PBE run on LiBeP (P4/nmm) finished: volume = 13.0 Å³ per atom; vs measured: volume = 13.15 Å³/atom (diffraction)
PBE run on monoclinic HfTiSi2O8 (Pm), under biaxial strain of -1% in the (001) plane finished: strain energy = 2.404 meV per atom, ⟨σ∥⟩ (tension positive) = -3.656 GPa
LAK run on LuScO3 (P3m1) (remark: doubtful: the cell is unstable against strain in DFT) finished: elastic stiffness coefficient c44 = 88.95 GPa, Poisson's ratio (Hill) = 0.351, isotropic aggregate VP = 5.838 km s⁻¹, vt (polycrystal) = 2.800 km s⁻¹, elastic Debye temperature θD = 406.2 K
WC run on monoclinic Pt3NiGeSi3 (Pm), at 12 GPa finished: electronic density of states near the Fermi level (within about 0.2 eV) = 0.250 states/eV per atom